{"formula": "Zn2SnS4", "sg": "No. 121", "xc": "r2SCAN", "ΔHf [eV per atom]": -0.7}
{"formula": "Ag2ZnSnS4", "sg": "I-4", "case": "temperature: 300", "xc": "PBEsol", "κ_lat,c (300 K, BTE, PBEsol) [W m⁻¹ K⁻¹]": 1.15}
{"formula": "Mn3CoB4", "sg": "Amm2", "xc": "r2SCAN", "volume per atom [Å³/atom]": 8}
{"formula": "HfCo5", "sg": "No. 191", "xc": "r2SCAN", "ΔHf [eV per atom]": -0.1}
{"formula": "CuNbO3F", "sg": "No. 2", "xc": "r2SCAN+U", "volume per atom [Å³/atom]": 12, "measured": "volume = 12.44 Å³/atom (diffraction)"}
{"formula": "ScZrNb4Cu3", "sg": "No. 129", "xc": "r2SCAN", "volume per atom [Å³/atom]": 17}
{"formula": "MgS5", "sg": "No. 77", "xc": "HSE06", "magnetization M [μB/atom]": 0.0}
{"formula": "Tm2BiO2", "sg": "I4/mmm", "case": "(101) surface", "xc": "r2SCAN", "work function [eV]": 4.0}